First-principles data

* Al4AsSb3 in Amm2: DFT (r2SCAN) mean electron mass 0.16 m_e
* SiGe in P3m1: MACE-MPA-0 (machine-learned potential) (remark: without LO-TO splitting) top optical phonon 384 cm-1; vs lab value: Si0.5Ge0.5 (diamond-type random alloy, Fd-3m): highest zone-centre phonon 490 cm⁻¹ (film, 300 K, Raman scattering)
* TiCrRu2Ir4 in P4/mmm: revTPSS density of states within about 0.4 eV of the Fermi level 0.839 states/eV per atom
* Ta5V in P4/mmm, -1.5% uniaxial strain along [110]: DFT (r2SCAN) mean transverse strain 0.569 %
* AuPbBi in F-43m: rev-vdW-DF2 density of states within about 0.2 eV of the Fermi level 0.407 states/eV per atom, mean Fermi velocity 8.133 10⁵ m/s
* GaAl3PSb3 in Pm: PET-OMAD-S (machine-learned potential) energy of formation -0.19 eV/atom
* BaMgAgBi in F-43m: DFT (r2SCAN) volume 29.9 Å³/atom
* Ta4AlGe in I422: DFT (PBEsol) volume 16.6 Å³/atom
* Sb3AlN3P in P3m1: DFT (LDA) (remark: doubtful: the gap is so narrow that the bands may be crossed or inverted) computed smallest direct gap 0.679 eV
* TiNb5 in Cmmm: r2SCAN+SOC computed band gap 0.00 eV
* Pt3Au6Zn2Hg in Cmm2: hybrid DFT (HSE06) energy of formation -0.17 eV/atom
* AlAsO4 in F-43m: PET-OMat-S (machine-learned potential) volume 20.6 Å³/atom; vs lab value: AlAsO4 (P3121): volume 13.61 Å³/atom (173 K, diffraction)
* Si5C3SnGe in Cm: hybrid DFT (HSE06) density of states within about 0.4 eV of the Fermi level 0.179 states/eV per atom
* MgCdGe2As4 in I-4, at 2 GPa: PET-OMat-S (machine-learned potential) volume 25.0 Å³/atom
* chalcopyrite AgGaTe2: optB88-vdW (remark: without LO-TO splitting) top optical phonon 190 cm-1
* Cs2K2OIBr in I4mm: evGW0@PBEsol computed smallest direct gap 3.177 eV
* SnGe in F-43m: DFT (r2SCAN) density of states within about 0.4 eV of the Fermi level 0.037 states/eV per atom, highest zone-centre vibration of the computed cell 235.5 cm⁻¹, energy of mixing from Ge and Sn in the Fd-3m structure 30.77 meV/atom
* InGa3P2Sb2 in C2: SCAN (remark: doubtful: it includes the strain energy of another functional's geometry) energy of formation -0.25 eV/atom
* CdHg3ZnS5 in R3m, at 1.5 GPa: PET-OMat-S (machine-learned potential) lowest optical phonon at the zone centre (negative if imaginary) 20.60 cm⁻¹
* ZrMoS4 in Pm: DFT (LDA) (remark: without LO-TO splitting) top optical phonon 391 cm-1
* LiBa4CuC2O10 in I-42m, -0.75% uniaxial strain along [100]: M06-2X computed smallest direct gap 6.556 eV
* VPd2Au in P4/mmm: LAK (remark: doubtful: it includes the strain energy of another functional's geometry) energy of formation -0.10 eV/atom
* Zn2PbSnS4 in P2/m: DFT (LDA) (remark: doubtful: it includes the strain energy of another functional's geometry) energy of formation -0.53 eV/atom
* CdZn4Se3Te2 in Imm2: hybrid DFT (HSE06) computed smallest direct gap 1.746 eV
* Mg3HgS4 in Cmmm, +1.8% shear strain between [100] and [010]: HISS computed band gap 1.59 eV
* TiNbMoCu in F-43m, -0.5% biaxial strain in the (001) plane: DFT (r2SCAN) density of states within about 0.2 eV of the Fermi level 0.943 states/eV per atom, mean Fermi velocity 3.480 10⁵ m/s, energy relative to the unstrained cell 0.375 meV/atom, mean in-plane stress, positive in tension -0.813 GPa
* GaAl4AsSb4 in R3m: hybrid DFT (HSE06) computed band gap 0.38 eV
* PdNi2Ga in P4/mmm: HSE03 (remark: doubtful: it relaxed to a cell whose proportions differ from the given one's by over 8%) lowest optical phonon at the zone centre (negative if imaginary) 112.3 cm⁻¹
* ZrTiSnS6 in P3m1: HSE06+D3(BJ) computed band gap 1.08 eV
* Sc3CuIn2Al3 in P-62m: PET-OMAD-S (machine-learned potential) bulk modulus 82 GPa
* In4GaAl3Sb8 in P-4m2: M08-HX computed band gap 3.16 eV
* Zn4PbGeO8 in F-43m: DFT (PBEsol) energy of formation -1.37 eV/atom